With Stillinger-Weber (force field), we obtain for Hg3ZnTe4 in I-42m, no. 121 (remark: without LO-TO splitting) a maximum zone-center phonon frequency (no LO-TO splitting) of 250 cm⁻¹. Calculations on Sc2RhZn in P4/mmm with DFT-HSE06 (remark: without LO-TO splitting) yield a maximum zone-center phonon frequency (no LO-TO splitting) of 273 cm⁻¹. With r²SCAN+D3(BJ), we obtain for TiVS2Se2 in P-3m1, no. 164 (remark: without LO-TO splitting) a maximum zone-center phonon frequency (no LO-TO splitting) of 402 cm⁻¹. Calculations on TiNbVW in F-43m (+1.5% biaxial strain in the (001) plane) with vdW-DF3-opt2 (remark: without LO-TO splitting) yield a maximum zone-center phonon frequency (no LO-TO splitting) of 234 cm⁻¹. Calculations on Y3PtAl3Si2 in P-62m, no. 189 with SG4 (remark: without LO-TO splitting) yield a maximum zone-center phonon frequency (no LO-TO splitting) of 346 cm⁻¹. Calculations on TiAs in P-6m2, no. 187 (-2% biaxial strain in the (0001) plane) with DFT-HSE06 (remark: without LO-TO splitting) yield a maximum zone-center phonon frequency (no LO-TO splitting) of 267 cm⁻¹. With DFT-PBEsol, we obtain for Ti2NbZn in I4/mmm, no. 139 (remark: without LO-TO splitting) a maximum zone-center phonon frequency (no LO-TO splitting) of 276 cm⁻¹. Calculations on Zr2SSeTe2 in P3m1 (-3% biaxial strain in the (0001) plane) with r²SCAN+rVV10 (remark: without LO-TO splitting) yield a maximum zone-center phonon frequency (no LO-TO splitting) of 312 cm⁻¹. With DFT-PBEsol, we obtain for Be2PbS3 in P-3m1, no. 164 (remark: without LO-TO splitting) a maximum zone-center phonon frequency (no LO-TO splitting) of 464 cm⁻¹. With DFT-PBEsol, we obtain for Ta8Al in I4/mmm, no. 139 (+1% biaxial strain in the (001) plane) (remark: without LO-TO splitting) a maximum zone-center phonon frequency (no LO-TO splitting) of 289 cm⁻¹. Calculations on Ni3AgN in Pm-3m, no. 221 (+3% biaxial strain in the (001) plane, other dimensions held) with DFT-r2SCAN (remark: without LO-TO splitting) yield a maximum zone-center phonon frequency (no LO-TO splitting) of 536 cm⁻¹. Calculations on PbTiO3 in Pm-3m, no. 221 (on the lattice of PbWO3) with DFT-HSE06 (remark: without LO-TO splitting) yield a maximum zone-center phonon frequency (no LO-TO splitting) of 449 cm⁻¹. In experiments on unstrained PbTiO3 (tetragonal, P4mm), the highest zone-centre phonon is 794 cm⁻¹ (single crystal, A1(LO3) mode, Raman). With DFT-PBEsol, we obtain for CuF3 in P6_322, no. 182 (-1% biaxial strain in the (10-10) plane) (remark: without LO-TO splitting) a maximum zone-center phonon frequency (no LO-TO splitting) of 526 cm⁻¹. Calculations on wurtzite SiGe in P63mc (+1.2% shear strain between [11-20] and [0001]) with DFT-HSE06 (remark: without LO-TO splitting) yield a maximum zone-center phonon frequency (no LO-TO splitting) of 420 cm⁻¹. As measured, Si0.5Ge0.5 (diamond-type random alloy, Fd-3m) has a highest zone-centre phonon of 490 cm⁻¹ (film, 300 K, Raman scattering). With DFT-PBEsol, we obtain for CaMgSi in Pnma, no. 62 (remark: without LO-TO splitting) a maximum zone-center phonon frequency (no LO-TO splitting) of 294 cm⁻¹. With DFT (LDA), we obtain for SrCo2Pb2 in I4/mmm, no. 139 (remark: without LO-TO splitting) a maximum zone-center phonon frequency (no LO-TO splitting) of 220 cm⁻¹. With DFT-r2SCAN, we obtain for Cd2STe in P3m1, no. 156 (remark: without LO-TO splitting) a maximum zone-center phonon frequency (no LO-TO splitting) of 284 cm⁻¹. With SevenNet-0 (machine-learned potential), we obtain for Ti3Ir2NiGa2Al in Amm2 (remark: without LO-TO splitting) a maximum zone-center phonon frequency (no LO-TO splitting) of 275 cm⁻¹. With rigid-ion Morse (force field), we obtain for Ba2ZnO3 in Cmc21 (remark: doubtful; without LO-TO splitting) a maximum zone-center phonon frequency (no LO-TO splitting) of 783 cm⁻¹. Calculations on InZn4Al2 in C2/m with DFT-r2SCAN (remark: without LO-TO splitting) yield a maximum zone-center phonon frequency (no LO-TO splitting) of 372 cm⁻¹. Calculations on Pb4MgSe2Te3 in R3m, no. 160 with MACE-MPA-0 (machine-learned potential) (remark: without LO-TO splitting) yield a maximum zone-center phonon frequency (no LO-TO splitting) of 204 cm⁻¹. With DFT-r2SCAN, we obtain for AuCrO2 in R-3m, no. 166 (remark: not the ground state; without LO-TO splitting) a maximum zone-center phonon frequency (no LO-TO splitting) of 648 cm⁻¹. Calculations on GaB2NAs2 in P3m1, no. 156 with DFT-r2SCAN (remark: without LO-TO splitting) yield a maximum zone-center phonon frequency (no LO-TO splitting) of 899 cm⁻¹. With PET-OMat-S (machine-learned potential), we obtain for B3N2P in I-4m2, no. 119 (+4.5% uniaxial strain along [100]) (remark: without LO-TO splitting) a maximum zone-center phonon frequency (no LO-TO splitting) of 965 cm⁻¹. Calculations on ZnHgSTe in Pmm2 with PET-OMAD-S (machine-learned potential) (remark: without LO-TO splitting) yield a maximum zone-center phonon frequency (no LO-TO splitting) of 271 cm⁻¹. Calculations on AuSnAs in R3m, no. 160 with DFT-PBEsol (remark: without LO-TO splitting) yield a maximum zone-center phonon frequency (no LO-TO splitting) of 273 cm⁻¹. Calculations on Ni3Ag3O4 in R-3m, no. 166 with PET-OMat-S (machine-learned potential) (remark: without LO-TO splitting) yield a maximum zone-center phonon frequency (no LO-TO splitting) of 629 cm⁻¹. Calculations on cubic BaFeO3 (+2.4% biaxial strain in the (111) plane) with PET-OMat-S (machine-learned potential) (remark: without LO-TO splitting) yield a maximum zone-center phonon frequency (no LO-TO splitting) of 406 cm⁻¹. Calculations on HgGa2Se4 in P-42m, no. 111 with DFT (LDA) (remark: without LO-TO splitting) yield a maximum zone-center phonon frequency (no LO-TO splitting) of 267 cm⁻¹. Calculations on tetragonal YC2 in I4/mmm, no. 139 with PET-OMAD-S (machine-learned potential) (remark: without LO-TO splitting) yield a maximum zone-center phonon frequency (no LO-TO splitting) of 1639 cm⁻¹. With PET-OMat-S (machine-learned potential), we obtain for In3Al2GaP6 in C2/m, no. 12 (remark: without LO-TO splitting) a maximum zone-center phonon frequency (no LO-TO splitting) of 284 cm⁻¹. Calculations on Hf4RuCo in I422, no. 97 with DFT-r2SCAN (remark: without LO-TO splitting) yield a maximum zone-center phonon frequency (no LO-TO splitting) of 250 cm⁻¹.